Computed values

1. TiCo2Ni (space group P4/mmm): DFT (PBEsol) formation enthalpy -0.4 eV/atom
2. Ag5CuSn6 (space group P-3m1): PBE+D3(BJ) DOS near E_F (about ±0.4 eV) 0.337 states/eV per atom
3. CdIn2GeO6 (space group P-6m2), at 8 GPa: DFT (PBE) calculated bandgap energy 0.0 eV
4. VMoAs2 (space group P3m1): DFT-LDA DOS near E_F (about ±0.2 eV) 0.614 states/eV per atom
5. HfMo2N3 (space group P-3m1): SevenNet-l3i5 (machine-learned potential) V/N 11 Å³/atom
6. ordered AlSe0.5S0.5 (space group P3m1), P3m1 configuration, 0% heteroatomic pairs: HSE06@PBE calculated bandgap energy 2.1 eV
7. HfPtS4, sheet, +1% biaxial strain in its plane: DFT (PBE) calculated direct band gap 1.171 eV
8. MgPb (space group P4/mmm), under biaxial strain of +2.4% in the (001) plane: DFT-LDA (remark: doubtful) energy difference ΔE with respect to the unstrained lattice 3.789 meV per atom
9. BaPbTi2O6 (space group Pm), -1.5% biaxial strain parallel to (001), zero out-of-plane strain: DFT (PBE) effective mass of electrons 0.69 m0
10. cubic RbMnF3: DFT (PBEsol) (remark: doubtful) direction-averaged hole mass m_h (harmonic mean) 2.915 m0
11. K2As2SnS6 (space group P-3): DFT (PBE) V/N 27 Å³/atom [experiment: volume = 25.59 Å³/atom (293 K, diffraction)]
12. A-type Y2O3 (space group P-3m1): r2SCAN+rVV10 (remark: doubtful: it includes the strain energy of another functional's geometry) total energy with respect to the Ia-3 structure 42.73 meV per atom
13. MgFe2O4 (space group Fd-3m): r2SCAN meta-GGA maximum atom-resolved spin moment 4.150 μ_B [experiment: ordered moment = 2.48 μB (spinel, for Fe, Fe3+ on octahedral B site, 14 mol% Mg on A sites, neutron diffraction)]
14. ZrMoP2 (space group Imm2), +0.5% uniaxial strain along [001]: PET-OMAD-S (machine-learned potential) energy difference ΔE with respect to the unstrained lattice 0.226 meV per atom, axial stress under uniaxial loading (tensile positive) 0.886 GPa
15. Ru2Pt2GeSi3 (space group Pm): DFT (PBE) calculated bandgap energy 0.0 eV
16. Sc2RuBiO6 (space group R3): SevenNet-0 (machine-learned potential) V/N 13 Å³/atom